Ag4O2N2S (Pna21): theory against experiment

Volume
- measured: 14.97 Å³/atom (diffraction)
- calculated, r²SCAN: 15.04 Å³/atom
- calculated, r2SCANh: 15.06 Å³/atom